First-principles data

Q: What does r²SCAN give for Sc$_2$CdN (P6$_3$/mmc)?
A: The ΔH$_f$ is -1.2 eV atom⁻¹.

Q: What does an optimally tuned hybrid (PBE-based, with a spin-orbit correction) give for SrS$_3$ (Aea2)?
A: The calculated E$_g$^dir − E$_g$ (optimally tuned hybrid) is 0.00 eV.

Q: What does r²SCAN+rVV10 give for Ba$_3$Ca$_2$Si$_2$N$_6$ (C2/c)?
A: The calculated electronic band gap is 1.9 eV.

Task: estimate the the RPA on formation and cohesion (on r²SCAN's orbitals) result for B1 MgSe.
Answer: cohesive energy in the random-phase approximation 3.40 eV atom⁻¹ and RPA energy of formation ΔE$_f$ -1.53 eV atom⁻¹
Experiment gives it a formation enthalpy of -272 kJ/mol, or -1.41 eV/atom (NaCl type (B1), 298 K). Experiment gives MgSe (phase not stated) a cohesive energy of 662 kJ/mol (heats of formation).

Q: What does r²SCAN give for MnNiRhSn (F$\bar{4}$3m)?
A: The ΔH$_f$ is -0.4 eV atom⁻¹.

Task: estimate the r²SCAN result for SnNbS$_2$ (P6$_3$/mmc).
Answer: mean atomic volume 21 Å³ per atom
As measured, it has a volume of 20.78 Å³/atom (diffraction).

Q: What does r²SCAN give for α-Sn$_2$P$_2$O$_7$?
A: The modulus of rigidity is 24 GPa and the Young's modulus is 55 GPa.

Task: estimate the r²SCAN result for Ca$_3$InN (Pm$\bar{3}$m).
Answer: modulus of rigidity 38 GPa and Young's modulus 91 GPa